Simulation summary

HSE predicts that Au3Ag2 (space group C2/m, #12) (under biaxial strain of -2.4% in the (001) plane) has a DOS within ~0.2 eV of EF of 0.221 states/eV per atom and a mean in-plane stress σ∥ (positive = tensile) of -3.872 GPa. r²SCAN gives CaLaCu2As2 (space group P-3m1, #164) (remark: doubtful: the average over energy may be far from the value at the Fermi level itself, and can even change the other way) a DOS within ~0.2 eV of EF of 0.309 states/eV per atom. GGA-PBEsol gives SiGe (space group R3) (at 5 GPa) a DOS within ~0.2 eV of EF of 0.188 states/eV per atom. r²SCAN+D3(BJ) gives Pt3TeSSe4 (space group P3m1, #156) (under biaxial strain of -1% in the (0001) plane) a DOS within ~0.2 eV of EF of 0.172 states/eV per atom, an energy difference ΔE with respect to the unstrained lattice of 2.135 meV/atom and a mean in-plane stress σ∥ (positive = tensile) of -1.626 GPa. GGA-PBEsol predicts that HfTiHg (space group P4/nmm, #129) (in the HfTiAg lattice) has a DOS within ~0.2 eV of EF of 1.014 states/eV per atom. r²SCAN+rVV10 predicts that Nb3Co2Cu (space group P-3m1, #164) (under uniaxial strain of -2% in the [11-20] direction) has a DOS within ~0.2 eV of EF of 0.788 states/eV per atom, an energy difference ΔE with respect to the unstrained lattice of 3.723 meV/atom and a uniaxial stress (tension positive) of -4.223 GPa. optB86b-vdW gives V5MoSi2 (space group P-4m2) (remark: doubtful: the average over energy may be far from the value at the Fermi level itself, and can even change the other way) a DOS within ~0.2 eV of EF of 1.258 states/eV per atom. LDA gives Hf5Ni (space group P4/mmm) a DOS within ~0.2 eV of EF of 1.044 states/eV per atom. HSEsol gives AlCu (space group P6/mmm, #191) (under uniaxial strain of -2.4% in the [1-100] direction) a DOS within ~0.2 eV of EF of 0.244 states/eV per atom, an energy difference ΔE with respect to the unstrained lattice of 3.255 meV/atom and a uniaxial stress (tension positive) of -3.837 GPa. rVV10 predicts that HfTiSe2Te2 (space group P2/m, #10) (under uniaxial strain of +2% in the [010] direction) has a DOS within ~0.2 eV of EF of 0.311 states/eV per atom, an energy difference ΔE with respect to the unstrained lattice of 1.621 meV/atom and a uniaxial stress (tension positive) of 1.104 GPa. AM05 gives WTiSiN (space group Pmm2, #25) a DOS within ~0.2 eV of EF of 0.345 states/eV per atom and a mean Fermi speed of 4.208 10⁵ m/s. r²SCAN predicts that TaPd (space group Pmma, #51) has a DOS within ~0.2 eV of EF of 0.938 states/eV per atom and a mean Fermi speed of 3.725 10⁵ m/s. rVV10 gives 1T-NbTe2 (space group P-3m1) a DOS within ~0.2 eV of EF of 0.729 states/eV per atom and a mean Fermi speed of 4.034 10⁵ m/s. mBEEF gives Nb2MoSi6 (space group C222, #21) a DOS within ~0.2 eV of EF of 0.310 states/eV per atom. GGA-PBEsol gives NbRu5 (space group P-62m) a DOS within ~0.2 eV of EF of 0.993 states/eV per atom, an arithmetic mean of the Voigt and Reuss shear moduli of 166.1 GPa, an isotropic Young's modulus in the Voigt–Reuss–Hill (VRH) scheme of 422.3 GPa, a second-order elastic constant C11 of 514.0 GPa, a second-order elastic constant C12 of 212.9 GPa and a second-order elastic constant C13 of 178.0 GPa. SG4 predicts that SrTaN2 (space group R-3m) (on the lattice of CaTaN2) has a DOS within ~0.2 eV of EF of 0.317 states/eV per atom, a mean Fermi speed of 6.139 10⁵ m/s, an orientationally averaged unscreened plasma frequency of 5.587 eV, a bare in-plane plasma frequency ωp,ab of 5.824 eV, a bare c-axis plasma frequency ωp,c of 5.080 eV and a mean ρ0 × λ over crystal directions of 10.92 10⁻¹⁶ Ω m². r²SCAN+rVV10 gives CaLaNi (space group Cmcm, #63) a DOS within ~0.2 eV of EF of 0.827 states/eV per atom. HSE predicts that hcp Co (space group P63/mmc) (+1.5% shear strain between [1-100] and [0001]) (remark: doubtful: it relaxed to a cell whose proportions differ from the given one's by over 8%) has a DOS within ~0.2 eV of EF of 0.679 states/eV per atom, a DOS spin polarization near EF of -67.93 %, a highest spin magnetic moment among all atomic sites of 2.232 μB, an energy difference ΔE with respect to the unstrained lattice of -0.182 meV/atom and a shear stress component of -0.210 GPa. In experiments on unstrained Co (P63/mmc), the ordered moment is 1.71 μB (powder, for Co). rVV10 predicts that β-MoGe2 (under +1.5% shear between [001] and [100]) has a DOS within ~0.2 eV of EF of 0.305 states/eV per atom, a mean Fermi speed of 3.718 10⁵ m/s, an energy difference ΔE with respect to the unstrained lattice of 1.375 meV/atom and a shear stress component of 1.862 GPa. r²SCAN predicts that cubic Mn2RuSn (space group F-43m, #216) (in the Mn2FeSn lattice) has a DOS within ~0.2 eV of EF of 0.389 states/eV per atom, a mean Fermi speed of 4.312 10⁵ m/s, a DOS spin polarization near EF of 31.93 % and a highest spin magnetic moment among all atomic sites of 3.939 μB. LDA predicts that VSe2 (space group R3m, #160) (external pressure of 2 GPa) has a DOS within ~0.2 eV of EF of 0.908 states/eV per atom, a mean Fermi speed of 2.032 10⁵ m/s, a DOS spin polarization near EF of -13.83 % and a highest spin magnetic moment among all atomic sites of 0.365 μB. HISS gives In3Te4 (space group R-3m, #166) ((0001) plane strained biaxially by +1%, remaining dimensions unchanged) a DOS within ~0.2 eV of EF of 0.193 states/eV per atom. r²SCAN gives CsKBiF6 (space group P3m1) a DOS within ~0.2 eV of EF of 0.511 states/eV per atom. BEEF-vdW predicts that SrPtCuZn (space group R3m, #160) has a DOS within ~0.2 eV of EF of 0.386 states/eV per atom and a mean Fermi speed of 6.349 10⁵ m/s. TM gives Ti4N (space group Pm-3m, #221) a DOS within ~0.2 eV of EF of 0.982 states/eV per atom. r²SCAN+SOC gives IrCu2 (space group Immm) a DOS within ~0.2 eV of EF of 0.700 states/eV per atom and a mean Fermi speed of 4.075 10⁵ m/s. r²SCAN gives Hf5Ga2C3 (space group R-3m, #166) (external pressure of 4 GPa) a DOS within ~0.2 eV of EF of 0.216 states/eV per atom. r²SCAN gives Pt2NiAl3 (space group R3m, #160) (under biaxial strain of -0.5% in the (11-20) plane) a DOS within ~0.2 eV of EF of 0.457 states/eV per atom, an energy difference ΔE with respect to the unstrained lattice of 0.329 meV/atom and a mean in-plane stress σ∥ (positive = tensile) of -0.615 GPa. r²SCAN gives Ga3SbN3As (space group P3m1, #156) (in the Ga3AlN3As lattice) a DOS within ~0.2 eV of EF of 0.180 states/eV per atom. r²SCAN predicts that Rb2In2PbSn (space group P4mm, #99) (remark: doubtful) has a DOS within ~0.2 eV of EF of 0.183 states/eV per atom. LDA (VWN) gives Pd2AuZn3 (space group P4/mmm, #123) (under biaxial strain of +1% in the (001) plane) a DOS within ~0.2 eV of EF of 0.323 states/eV per atom. r²SCAN gives NbTa2 (space group Fd-3m, #227) a DOS within ~0.2 eV of EF of 1.245 states/eV per atom, an orientationally averaged unscreened plasma frequency of 3.485 eV and a mean ρ0 × λ over crystal directions of 11.73 10⁻¹⁶ Ω m².